Calculated properties

Within PET-MAD-S 1.6+D3(BJ) (machine-learned potential), Mg4KSb3 [#166] is found to have a bulk modulus B0 of 32 GPa.
Rb3AgBr2 [I4/mmm] was studied in DFT (r2SCAN) (remark: without LO-TO splitting), where its highest Γ-point phonon frequency equals 85 cm-1.
Within MACE-MPA-0 (machine-learned potential), Sn2PtCdO6 [#65] (+1.5% strain applied along the [001] axis) is found to have a minimum optical phonon frequency ω_min at the Γ point (imaginary modes negative) of 55.25 cm-1.
CdCu2GeSe3Te [#8] (+1% strain applied along the [010] axis) was studied in vdW-DF3-opt2, where its V/N equals 24.6 A^3/atom.
Experimentally, Na2Te (Fm-3m) has a volume of 32.42 Å³/atom (diffraction). Within DFT (r2SCAN), Na2Te (disodium telluride) [#129] is found to have a V/N of 29.7 A^3/atom.
Within DFT (r2SCAN), CsNS3 [#160] is found to have a minimum optical phonon frequency ω_min at the Γ point (imaginary modes negative) of 58.04 cm-1.
Within N12, rock-salt TaC [Fm-3m] (-1.5% uniaxial strain along [111]) is found to have a D(E) averaged from about 0.2 eV below to about 0.2 eV above EF of 0.301 states/eV per atom, an average Fermi velocity of 9.692 10⁵ m/s, an elastic strain energy of 3.454 meV/atom and an applied uniaxial stress (σ > 0 for tension) of -6.870 GPa.
As measured, Ga2Al3N5 (alloy, P63mc) has a band gap of 5.0 eV (film, 10 K, band-edge photoluminescence peak). Ga2Al3N5 [I4/mmm] (+3.6% shear strain between [110] and [001]) was studied in hybrid DFT (HSE06), where its calculated Eg^dir equals 4.086 eV.
Measurements on GaMg (I41/a) find a formation enthalpy of -21.07 kJ/mol, or -0.1092 eV/atom (derived from measured fusion and liquid mixing enthalpies, fusion and mixing calorimetry). Within DFT (PBEsol), GaMg [#63] is found to have an E_f of -0.15 eV per atom.
Within r2SCAN+rVV10, B6P2AsSb3 [#156] (-0.8% equibiaxial strain in (10-10)) is found to have a V/N of 14.9 A^3/atom.
Within PET-MAD-S 1.6 (machine-learned potential), VAu3S2Te2 [#35] is found to have a minimum optical phonon frequency ω_min at the Γ point (imaginary modes negative) of 28.53 cm-1, an average lattice thermal conductivity at 300 K of 0.717 W/(m·K) and a Tr(κL)/3 at 300 K with zero isotopic mass variance of 0.718 W/(m·K).
Within DFT (PBEsol), Ni2CoSi3P6 [#5] is found to have a D(E) averaged from about 0.4 eV below to about 0.4 eV above EF of 0.443 states/eV per atom, a G_Hill of 38.97 GPa, an E_VRH of 105.4 GPa, a max. Γ phonon freq. (computed cell) of 520.6 cm-1, a mixing energy relative to NiSiP2 and CoSiP2 in the P-4m2 structure of 1.707 meV/atom and a Voigt-Reuss-Hill Poisson ratio ν_VRH of 0.352.
Within DFT (PBEsol), AuSn2In [I-4m2] (on the lattice of AuAg2In) is found to have an out-of-plane (c-axis) ρλ product of 6.797 10⁻¹⁶ Ω m².
Within hybrid DFT (HSE06), Ca2BaS3 [#71] is found to have a theoretical density of 3.146 g/cm^3, a mean nearest-neighbour (NN) spacing of 2.831 Å, a lattice parameter a of 4.189 Å, a b lattice parameter of 5.533 Å, a c of 14.28 Å and an average Ca-site bond length (5 nearest neighbors) of 2.757 Å.
NiCo4Sc5 [#123] was studied in rMS-RPBEl, where its D(E) averaged from about 0.2 eV below to about 0.2 eV above EF equals 0.429 states/eV per atom, its spin polarization near the Fermi level equals 29.40 % and its maximum spin magnetic moment on a single atom equals 1.004 μB.
Within DFT (r2SCAN), BiTlAg2I4Br2 [#1] (remark: doubtful) is found to have a hole conductivity effective mass (directional harmonic mean) of 1.504 m0.
Sn2GeSi [#156] was studied in mBEEF, where its V/N equals 27.9 A^3/atom.
Within vdW-DF-C09, NaLi2YP2 [P-3m1] (on the lattice of NaLi2YAs2) is found to have a calculated Eg^dir of 1.345 eV.
BaCaAg4Si4 [Cmmm] was studied in DFT (PBEsol), where its minimum optical phonon frequency ω_min at the Γ point (imaginary modes negative) equals 73.51 cm-1.
LuTaO4 (lutetium orthotantalate) [#88] was studied in hybrid DFT (HSE06) (remark: doubtful), where its conduction-band effective mass equals 1.91 m0.
Within r2SCAN+D3(BJ)-ATM, TiZr4HfN6 [#99] is found to have a D(E) averaged from about 0.4 eV below to about 0.4 eV above EF of 0.344 states/eV per atom.
Within hybrid DFT (HSE06), CsSrI3 (cesium strontium iodide) [#63] is found to have a calculated Eg^dir of 4.877 eV.
CuRbS [#139] (initial space group I4/mmm) was studied in DFT (r2SCAN), where its static dielectric constant ε0 equals 5.8.
Within DFT (r2SCAN), Mo4HfSc [#216] (under 10 GPa pressure) is found to have a minimum optical phonon frequency ω_min at the Γ point (imaginary modes negative) of 150.0 cm-1.